Calculated properties

Task: estimate the PBE result for Li6CdCl8 (Fm-3m) (remark: without LO-TO splitting).
Answer: top zone-centre optical mode 371 cm^-1

Q: What does PET-OMat-S (machine-learned potential) give for monoclinic As3 Ga2 In4 P3 (#8) (remark: without LO-TO splitting)?
A: The top zone-centre optical mode is 320 cm^-1.

Q: What does PBEsol give for cubic ordered Mg0.75Cd0.25O (#221) (ε_biax = +2% in the (110) plane) (remark: without LO-TO splitting)?
A: The top zone-centre optical mode is 557 cm^-1.

Q: What does PBE give for HfPtSi (Pnma) (remark: without LO-TO splitting)?
A: The top zone-centre optical mode is 380 cm^-1.

Q: What does PBE give for rhombohedral Cl1 H1 Na2 (#166) (ε_biax = +1% in the (10-10) plane) (remark: without LO-TO splitting)?
A: The top zone-centre optical mode is 644 cm^-1.

Q: What does PET-MAD-S 1.6 (machine-learned potential) give for orthorhombic Pd1 Pt1 Si1 (#38) (remark: without LO-TO splitting)?
A: The top zone-centre optical mode is 359 cm^-1.

Q: What does PET-MAD-S 1.6 (machine-learned potential) give for a freestanding sheet of ordered Sb2Se0.5Te2.5 (remark: without LO-TO splitting)?
A: The top zone-centre optical mode is 186 cm^-1.

Q: What does PET-OMAD-S (machine-learned potential) give for zinc-blende gallium arsenide (#216) (-4.5% uniaxial deformation along [111]) (remark: without LO-TO splitting)?
A: The top zone-centre optical mode is 272 cm^-1.
In experiments on unstrained GaAs (F-43m), the highest zone-centre phonon is 269.1 cm⁻¹ (polycrystal, 295 K, micro-Raman).

Task: estimate the PW91 result for a sheet of PtO2 (+0.8% biaxial strain in its plane) (remark: without LO-TO splitting).
Answer: top zone-centre optical mode 559 cm^-1

Task: estimate the SevenNet-0 (machine-learned potential) result for tetragonal O6 Pb1 Sr2 Ti1 (#123) (remark: without LO-TO splitting).
Answer: top zone-centre optical mode 723 cm^-1

Q: What does MACE-MPA-0 (machine-learned potential) give for rhombohedral ordered Cd0.2Zn0.8O (#160) (remark: without LO-TO splitting)?
A: The top zone-centre optical mode is 549 cm^-1.

Q: What does PET-MAD-S 1.6+D3(BJ) (machine-learned potential) give for hexagonal Al1 As1 B1 N1 (#187) (remark: doubtful: it relaxed to a cell whose proportions differ from the given one's by over 8%; without LO-TO splitting)?
A: The top zone-centre optical mode is 951 cm^-1.

Task: estimate the PET-OMat-S (machine-learned potential) result for trigonal Ag1 Cu1 Pt1 (#156) (remark: without LO-TO splitting).
Answer: top zone-centre optical mode 213 cm^-1

Q: What does revPBE give for rock-salt cadmium telluride (remark: without LO-TO splitting)?
A: The top zone-centre optical mode is 69 cm^-1.
Experimentally, CdTe (F-43m) has a highest zone-centre phonon of 141 cm⁻¹ (Raman scattering).

Task: estimate the revPBE result for tetragonal Al1 As2 Tl1 (#123) (pressure: 4.5 GPa) (remark: without LO-TO splitting).
Answer: top zone-centre optical mode 226 cm^-1

Task: estimate the revPBE result for orthorhombic Al1 As2 In2 Sb1 (#44) (remark: without LO-TO splitting).
Answer: top zone-centre optical mode 318 cm^-1